DFT results

Calculations on Sr2BiI in R-3m with DFT (r2SCAN) yield a theoretical smallest direct gap of 1.473 eV.
With hybrid DFT (HSE06), we obtain for Cd3HgS2Te2 in R3m a theoretical smallest direct gap of 0.490 eV and a hole mass (harmonic mean over directions) of 0.191 m_e.
Calculations on a sheet of Sn2HfS6 (on the lattice of Sn2PtS6) with MS0 yield a theoretical smallest direct gap of 2.043 eV.
With hybrid DFT (HSE06), we obtain for Ba2Sr4N3H3 in C2/m (+1.5% (010) biaxial strain, out-of-plane dimension fixed) a theoretical smallest direct gap of 2.605 eV, an energy relative to the unstrained cell of 2.463 meV/atom and a mean in-plane stress, positive in tension of 1.231 GPa.
Calculations on Cr2S3Se in P3m1 with r2SCAN+D3(BJ)+SOC yield a theoretical smallest direct gap of 0.496 eV.
Experimentally, unstrained ZnSiP2 (I-42d) has a smallest direct gap of 3.03 eV (80 K, thermoreflection) and a hole mass of 0.4 m_e (300 K, Hall effect). Calculations on chalcopyrite-type zinc silicon diphosphide (biaxial ε∥ = -1.6%, (110) plane) with hybrid DFT (HSE06) yield a theoretical smallest direct gap of 1.803 eV, a hole mass (harmonic mean over directions) of 0.296 m_e, an energy relative to the unstrained cell of 6.160 meV/atom and a mean in-plane stress, positive in tension of -3.278 GPa.
Calculations on Al2TeSe in P-6m2 with GW (G₀W₀@r2SCAN) yield a theoretical smallest direct gap of 2.647 eV.
Calculations on C6H6N4O2 in P-1 (at 6 GPa) with r2SCAN+D3(BJ) (remark: doubtful: the cell isn't fully relaxed) yield a theoretical smallest direct gap of 2.558 eV.
With DFT (r2SCAN), we obtain for KNaSr2Cl6 in R3 (biaxial ε∥ = -1.6%, (10-10) plane) a theoretical smallest direct gap of 6.012 eV.
With HISS, we obtain for a 2D sheet of LaI3 (lanthanum(III) iodide) a theoretical smallest direct gap of 3.310 eV.
With DSH, we obtain for C8H7BrO2 in P-1 a theoretical smallest direct gap of 5.009 eV.
With hybrid DFT (HSE06), we obtain for MgCdPbHgSe4 in I-4 (at 6 GPa) a theoretical smallest direct gap of 2.457 eV.
Calculations on AgGa4AlSe8 in P-42m with hybrid DFT (HSE06) yield a theoretical smallest direct gap of 1.728 eV and a hole mass (harmonic mean over directions) of 0.842 m_e.
With GW (G₀W₀@r2SCAN), we obtain for Cu4ZrSnO6 in Cm a theoretical smallest direct gap of 0.815 eV.
With DFT (r2SCAN), we obtain for Li5HCl4 in I4/mmm (uniaxial strain ε = +1% along [110]) a theoretical smallest direct gap of 5.268 eV.
Calculations on CsTaBr6 (cesium hexabromotantalate(V)) in C2/m (cell parameters taken from CsTaCl6) with hybrid DFT (HSE06) yield a theoretical smallest direct gap of 2.899 eV.
Calculations on Mg4ZnSe5 in R-3m with DFT (PBEsol) yield a theoretical smallest direct gap of 1.369 eV.
Calculations on Rb2TiBrCl5 in I4mm with hybrid DFT (HSE06) yield a theoretical smallest direct gap of 3.223 eV.
Calculations on Ba2La2O5 in P2_1/c with PBEsol0 yield a theoretical smallest direct gap of 5.964 eV and a median energy of the optical transitions of 10.36 eV.
With hybrid DFT (HSE06), we obtain for Sr4Li3AgTe4F4 in I-42m (-1% uniaxial strain along [110]) a theoretical smallest direct gap of 3.295 eV.
When unstrained MoTe2 (P63/mmc) is measured, the smallest direct gap is 1.06 eV (spectroscopic ellipsometry). With HISS, we obtain for 2H-molybdenum(IV) telluride in P6_3/mmc (biaxial ε∥ = +0.75%, (11-20) plane) a theoretical smallest direct gap of 1.398 eV.
Calculations on Co8P8Te5Se3 in P1 with GLLB-SC yield a theoretical smallest direct gap of 0.753 eV.
With hybrid DFT (HSE06), we obtain for Ba8Sn3GeP8 in P1 a theoretical smallest direct gap of 0.900 eV.
Calculations on PbBi2S4 in R-3m (biaxial ε∥ = -3%, (0001) plane) with DD-RSH-CAM yield a theoretical smallest direct gap of 1.398 eV.